{"compound": "Rh2Ni", "space_group": "Pmmn", "method": "r2SCAN+rVV10", "magnetic moment [μB/atom]": 0.51}
{"compound": "WCl3Br", "space_group": "No. 12", "method": "HSE06+D3(BJ)", "remark": "doubtful", "computed widest gap near the Fermi level [eV]": 1.093}
{"compound": "zinc metasilicate (ZnSiO3)", "space_group": "No. 30", "method": "SevenNet-l3i5+D3(BJ) (machine-learned potential)", "volume [Å³/atom]": 8.8, "experiment": "ZnSiO3 (C2/c): volume = 11.05 Å³/atom (diffraction)"}
{"compound": "PdPt5Te9S3", "space_group": "No. 8", "method": "rev-vdW-DF2", "volume [Å³/atom]": 24.3}